Computed values

We ran r2SCAN+rVV10, averaged at 300 K on AsTeCl in C2/m and found that its direction-averaged hole mass is 0.52 m0.
When Cd4P2Se in P42/nmc is calculated with DFT (r2SCAN), the calculated E_gap is 0.37 eV.
When Si2HI in No. 156 is calculated with r2SCAN+rVV10, the average in-plane me* is 0.23 m0.
When LiZnGe in P4/nmm is calculated with DFT (PBEsol), the volume is 16.3 Å3/atom. When LiZnGe (P-6m2) is measured, the volume is 16.49 Å³/atom (diffraction).
When titanium disulfide in No. 166 is calculated with an independent-particle absorption spectrum (r2SCAN+D4, shifted to HSE06's gap), the high-frequency dielectric constant ε∞ in the independent-particle approximation is 12.27, the polarization anisotropy of the absorption onset is 0.44 eV, the α at λ = 1550 nm is 0.00 per μm and the calculated absorption onset offset E_onset − Eg is 0.48 eV. In the lab, TiS2 (P-3m1) shows an electronic permittivity of 13.7 (in the basal plane, infrared reflectivity).
We ran hybrid DFT (HSE06) on MoTeO5 in No. 5 and found that its calculated E_gap is 3.35 eV.
We ran r2SCAN+rVV10 on Sr2HfS4 (strontium hafnium sulfide) in No. 139 and found that its volume is 25.6 Å3/atom.
We ran r2SCAN+rVV10 on intermetallic BaAl2 in No. 227 and found that its α_sol (flat surface) is 37 %, its negative of the ratio of the real to the imaginary part of the permittivity at 633 nm is 0.45, its reflectivity at 633 nm is 62 %, its daylight transmittance at a film thickness of 10 nm is 24 %, its difference in %R between polarizations (λ = 633 nm) is 0 points and its median-to-maximum ratio of the plasma frequencies along the three principal axes is 1.
When boron oxide in No. 136 is calculated with DFT (r2SCAN), the formation energy per atom is -2.46 eV/atom. Measurements on B2O3 (phase not stated) find a formation enthalpy of -1273 kJ/mol (298 K).
We ran Boltzmann equation in r2SCAN+U on Sm2CoAlO6 (samarium cobalt aluminum oxide) in No. 14 and found that its r2SCAN+U direction-averaged lattice thermal conductivity κL at 300 K is 7.75 W m-1 K-1, its coherence fraction κC/κL at 300 K (r2SCAN+U, BTE) is 6 %, its r2SCAN+U BTE phonon thermal conductivity κph in the direction of poorest heat conduction at 300 K is 7.18 W m-1 K-1, its ratio of maximum to minimum directional lattice thermal conductivity at 300 K from the Boltzmann transport equation with r2SCAN+U is 1.14 and its r2SCAN+U average phonon linewidth-to-frequency ratio at 300 K is 1.8 %.
When intermetallic MgPd2In2 in No. 164 is calculated with r2SCAN+rVV10, the α_sol (flat surface) is 35 %, the negative of the ratio of the real to the imaginary part of the permittivity at 633 nm is 0.40, the reflectivity at 633 nm is 48 %, the daylight transmittance at a film thickness of 10 nm is 45 %, the difference in %R between polarizations (λ = 633 nm) is 14 points and the median-to-maximum ratio of the plasma frequencies along the three principal axes is 0.98.
When Th2BeAl2Si (thorium beryllium aluminum silicide) in No. 44 is calculated with DFT (r2SCAN), the line resistivity at 8 nm linewidth and 300 K (square cross-section, r2SCAN) is 60.8 μΩ-cm.
We ran r2SCAN+rVV10 on KY2InTe4 (potassium yttrium indium telluride) in No. 166 and found that its mass density is 5.12 g/cm³, its decomposition energy (negative if stable) is 10 meV/atom and its cohesive energy of the solid is 4.19 eV/atom.
When NaHoTi2O6 (sodium holmium titanium oxide) in No. 31 is calculated with DFT (PBEsol), the e33,max is 5.79 C/m², the d33,max is 48.4 pC/N, the g33,max is 48.8 mV m/N, the maximum shear piezoelectric coefficient is 114.5 pC/N, the dh is 11.7 pC/N and the maximum electromechanical coupling coefficient k_t² is 17.4 %.
We ran r2SCAN+rVV10 on Sc3Ni2PtBi3 in I-4m2 and found that its CBM effective mass is 1.07 m0.
When CsTlI2 in P4/mmm is calculated with r2SCAN+rVV10, the volume is 41.6 Å3/atom.
When RaCuTeF in No. 129 is calculated with DFT (PBEsol), the calculated minimum vertical gap between the valence and conduction bands is 0.72 eV.
We ran r2SCAN+rVV10 on CsInSeCl2 in No. 62 and found that its formation energy per atom is -1.57 eV/atom.
We ran r2SCAN+rVV10 on Tl2BaSe2 (thallium barium selenide) in No. 164 and found that its electron DOS mass is 2.04 m0, its smallest principal value of the conduction-band effective mass tensor is 0.51 m0, its largest principal value of the conduction-band effective mass tensor is 1.70 m0, its splitting between the lowest and next conduction bands at the conduction band minimum is 1.09 eV, its density of states effective mass of holes mdh is 0.43 m0 and its effective hole mass mh* along the direction of smallest mass is 0.45 m0.
We ran DFT (r2SCAN) on CaN8 (calcium nitride) in No. 139 and found that its maximum zone-center phonon frequency without the nonanalytic correction is 2229 cm⁻¹, its minimum optical vibrational frequency is 79 cm⁻¹ and its r.m.s. frequency √⟨ω²⟩ of the vibrational modes is 825 cm⁻¹.
We ran DFT (r2SCAN) on NaAlSe2 (sodium aluminum selenide) in No. 122 and found that its calculated minimum vertical gap between the valence and conduction bands is 3.36 eV.
We ran DFT (r2SCAN) on Na4MgCr3O12 (sodium magnesium chromium oxide) in No. 9 and found that its total magnetic moment per atom is 0.00 μ_B/atom.
We ran DFT (PBEsol) on SrHf3S6 in C2/m (wavelength: 633, thickness: 10) and found that its spectrally averaged (400–700 nm) volume-normalised absorption of a small nanosphere in water is 10.1 μm² per μm³, its spectrally averaged (700–1350 nm) volume-normalised absorption of a small nanosphere in water is 17.0 μm² per μm³ and its average interband ε2 from 800 to 2500 nm is 0.1.
We ran r2SCAN+U on RbLiO (rubidium lithium oxide) in No. 64 and found that its formation energy per atom is -1.57 eV/atom.